crystal & space group & theory & V/N [Å³/atom] & measured \\
\hline
Nd11Au4In9 & Cmmm & r2SCAN meta-GGA & 27.3 & - \\
Na2CrF4 & P2_1/c & HSE06 hybrid DFT & 13.0 & volume 12.92 Å³/atom (diffraction) \\
Fe3GaSi2 & P4/mmm & r2SCAN meta-GGA & 10.6 & - \\
Ga2BiSb & I-42d & HSE06+D3 & 29.0 & - \\
SrMnSeO6 & P312 & r2SCAN+U & 12.6 & - \\
CsCl-type AgF & - & r2SCAN meta-GGA & 13.2 & AgF (Fm-3m): volume 14.89 Å³/atom (diffraction) \\
Zr5Bi & Cmmm & r2SCAN meta-GGA & 23.3 & - \\
1T-MoS2 & - & r2SCAN+rVV10 & 17.9 & MoS2 (R3m): volume 17.61 Å³/atom (diffraction) \\